Formula	Symmetry	System	measured	Functional	Remark	Result
Ir2Si	Pnma, No. 62	-	-	DFT-r2SCAN	-	bulk modulus K 303 GPa
CuAgGeSe3	Cc, No. 9	-	-	DFT-HSE06	-	calculated energy gap 0.5 eV
Ta2CH2	P-3m1, No. 164	-	-	DFT-r2SCAN	-	{0001} Wulff area fraction 34.9 %
BiGd2O2	I4/mmm, No. 139	face: (0 0 1), rich: Bi	-	DFT-r2SCAN	-	minimum surface energy among (001) terminations at the Bi-rich end of the chemical potential range 0.69 J/m²; work function of the most stable (001) termination in the Bi-rich limit 4.73 eV
Be2MgTe3	Cc, No. 9	(22-1) surface plane	-	DFT-r2SCAN	-	specific surface energy 0.5 J/m²
Ga3Ba4Si	Pmm2, No. 25	(001) surface plane	-	DFT-r2SCAN	on the second side of (001), next to Ba and Ga	r2SCAN H2* dissociation barrier 0.17 eV; r2SCAN activation energy for H2 dissociation from the gas phase 0.06 eV; H2 dissociated-state energy with the fragments next to each other (r2SCAN meta-GGA) -0.64 eV; DFT-r2SCAN transition-state energy for bond cleavage in H2 0.06 eV
Ti9ZrSc8B36	R-3m, No. 166	(0001) surface plane	-	DFT-r2SCAN	-	specific surface energy 3.5 J/m²
Ir7MoN16	P1	-	-	DFT-r2SCAN	the magnetic order is undecided	magnetization M 0.0 μB per atom
wurtzite-derived WZn3N4	-	substitutional Li on the Zn site	-	the study of a defect (r2SCAN, against HSE06's band edges)	-	formation energy of the dopant with the Fermi level at midgap 1.15 eV
BeHgTe2	I-42d, No. 122	substitutional Na on the Hg site	-	the study of a defect (r2SCAN+rVV10, against HSE06's band edges)	-	formation energy of the defect with the Fermi level at mid-gap, under growth conditions that favour it 0.16 eV
Os4Sr7O19	C2/m, No. 12	neutral O vacancy	-	DFT-r2SCAN	-	ΔM_tot per vacancy 1.11 μ_B
La4PdO8	Cmmm	-	-	r2SCAN+U+rVV10	-	calculated energy gap 1.7 eV
FeB	Cmcm, No. 63	(111) surface plane	-	DFT-r2SCAN	on (111), next to B and Fe	H2 dissociated-state energy with the fragments next to each other (r2SCAN meta-GGA) -0.62 eV
Zr3SiN	Cmcm	(010) surface, slab: large	-	DFT-r2SCAN	-	energy of hydrogen adsorption with the regularized-restored SCAN (r²SCAN) functional -1.14 eV
Rb8Ta6O19	I4/m	-	-	DFT-r2SCAN	-	volume 19 Å³ per atom
Ga3Ta5	I4/mcm, No. 140	(100) surface plane	-	DFT-r2SCAN	-	specific surface energy 2.7 J/m²
LaVO4	P21/c	(110) surface	-	DFT-r2SCAN	-	valence band maximum below the vacuum level 7.3 eV
Fe8Co3ZnO16	P-4m2, No. 115	-	-	DFT-r2SCAN	-	density 5.30 g cm⁻³; E_compound − E_competing phases 36 meV atom⁻¹; energy of cohesion 5.06 eV atom⁻¹; Fermi-level density of states 0.23 per eV per atom
BiAl5Ca5	P-6m2, No. 187	-	-	DFT-r2SCAN	-	density 3.21 g cm⁻³; E_compound − E_competing phases 29 meV atom⁻¹; energy of cohesion 3.27 eV atom⁻¹; Fermi-level density of states 0.13 per eV per atom
BiTl2SbTe4	P2/m, No. 10	-	-	a learned potential, on slabs that it relaxed and DFT didn't	-	average surface energy of the equilibrium crystal shape from slabs relaxed with a machine-learned potential rather than DFT 0.34 J/m²; percentage area of the dominant form in the equilibrium habit, from slabs optimised with a machine-learned interatomic potential and not DFT 44 %; flatness of the Wulff polyhedron based on surface slabs relaxed only with a machine-learned force field 1.12; Wulff shape elongation (MLIP-relaxed slabs, no DFT relaxation) 1.05; equilibrium morphology sphericity (slabs optimised by ML potential, not by DFT) 0.92
In5As3S3	Cm, No. 8	elements: metals	-	r2SCAN+rVV10	another defect is cheaper	lowest antisite pair formation energy 2.77 eV
Hf3GeN2	P63/mmc, No. 194	-	-	DFT-r2SCAN	-	bulk modulus K 207 GPa
Hg2In2S	R-3m	(10-11) surface	-	r2SCAN+rVV10	-	work function 4.1 eV
WO3	R3c, No. 161	-	WO3 (P21/c): volume = 13.24 Å³/atom (diffraction)	DFT-r2SCAN	-	volume 13 Å³ per atom